Computed values

formula	space group	system	method	remark	result	lab value
molybdenum diselenide	-	freestanding sheet, bilayer, one layer rotated by 180°, Se directly above Se	DFT-LDA	-	conduction band minimum below the vacuum level 3.92 eV	-
NbMo3	R-3m	-	rSCAN	-	N(E) within ~0.4 eV of E_F 0.492 states/eV per atom	-
Ba2Bi	I4/mmm	-	WC	doubtful: it includes the strain energy of another functional's geometry	formation energy -0.82 eV/atom	-
NiPdSi2	P21/m	-	MACE-MPA-0 (machine-learned potential)	-	G_VRH 66.46 GPa; VRH Young's modulus 174.9 GPa; highest Γ-point phonon frequency of the simulation cell 352.3 cm-1	-
ZrSSe	-	sheet	PBE+D3(BJ)	-	ionisation energy 5.76 eV	-
Y2Al2SiGe	C2/m	2 + 2 superlattice	PET-OMAD-S (machine-learned potential)	-	G_VRH 59.17 GPa; VRH Young's modulus 144.3 GPa	-
tin disulfide	-	freestanding sheet, 180°-twisted bilayer, S-on-Sn stacking	PBE+D3(BJ)	-	ionisation energy 6.73 eV	-
HfTiCN	P3m1	SL with (m, n) = (1, 1)	MACE-MPA-0 (machine-learned potential)	-	G_VRH 132.0 GPa; VRH Young's modulus 332.8 GPa; highest Γ-point phonon frequency of the simulation cell 629.5 cm-1; Poisson's ratio (Voigt–Reuss–Hill average) 0.260; longitudinal sound speed in the polycrystalline material 6.577 km s⁻¹; isotropic aggregate V_S 3.745 km s⁻¹	HfTiCN (alloy, Fm-3m): Poisson's ratio 0.21 (sound velocity)